DFT results

* wurtzite ZnS [P6_3mc, #186], ε_biax = +1% in the (0001) plane: LDA total energy per atom referenced to zero strain 1.756 meV per atom, mean biaxial stress (tension positive) 1.665 GPa
* 2H-ScCuO2: revTPSS (remark: doubtful) mh* (harmonic average over directions) 2.057 m_e
* HfNbTiN3 [I4mm, #107], lattice parameters set to HfZrTiN3 values: PBEsol near-Fermi-level density of states (DOS, window half-width ≈ 0.2 eV) 0.376 states/eV per atom, polarization-averaged intraband plasma energy 7.058 eV, intraband plasma energy for polarisation parallel to the basal plane 8.463 eV, free-carrier plasma energy in the c direction 2.492 eV, bulk resistivity × MFP, directional mean 7.779 10⁻¹⁶ Ω m², resistivity–mean free path product in the basal plane 5.568 10⁻¹⁶ Ω m²
* fcc Al, pressurized to 9 GPa: PBEsol average volume per atom 14.8 A^3/atom [experimental value: Al (Fm-3m) at ambient pressure: volume = 16.41 Å³/atom (diffraction)]